compound & symmetry & system & experimental value & theory & remark & ω$_{max}$(Γ) [cm⁻¹] \\
\hline
cuprite-type Ag2O & Pn-3m & - & highest zone-centre phonon = 540 cm⁻¹ (powder, 300 K, far-infrared absorption) & r²SCAN & without LO-TO splitting & 549 \\
PbHgS2 & P-4m2 & - & - & r²SCAN & without LO-TO splitting & 251 \\
trigonal MgZn$_3$S$_4$ & P3m1, trigonal & +1.5% biaxial strain in the (0001) plane, other dimensions held & - & r2SCAN+D3(BJ) & without LO-TO splitting & 388 \\
monoclinic GeHf$_2$N$_4$ & P2$_1$/m, monoclinic & - & - & PET-MAD-S 1.6 (machine-learned potential) & without LO-TO splitting & 903 \\
zinc blende BeSe & - & -3.6% uniaxial strain along [111] & BeSe (F-43m): highest zone-centre phonon = 501 cm⁻¹ (film, Raman scattering) & GGA-PBEsol & without LO-TO splitting & 543 \\
trigonal MoSiC$_2$ & P3m1, trigonal & - & - & MACE-MPA-0 (machine-learned potential) & without LO-TO splitting & 714 \\
hexagonal RbCdI$_3$ & P6$_3$mc, hexagonal & - & - & GGA-PBEsol & without LO-TO splitting & 146 \\
cubic PtCuTi & F$\bar{4}$3m, cubic & - & - & MACE-MPA-0 (machine-learned potential) & without LO-TO splitting & 224 \\
RuNiAl2 & P4/mmm & - & - & PET-OMat-S (machine-learned potential) & without LO-TO splitting & 379 \\
cubic InN & - & +1% uniaxial strain along [111] & InN (F-43m): highest zone-centre phonon = 457 cm⁻¹ (film, Raman scattering) & GFN1-xTB (tight binding) & without LO-TO splitting & 423 \\
SnGeSe2 & - & sheet & - & GGA-PBE & without LO-TO splitting & 218 \\
hexagonal La2O3 & P-3m1 & +3% biaxial strain in the (0001) plane, other dimensions held & unstrained La2O3 (P-3m1): highest zone-centre phonon = 408 cm⁻¹ (single crystal, Raman spectroscopy) & GGA-PBEsol & without LO-TO splitting & 421 \\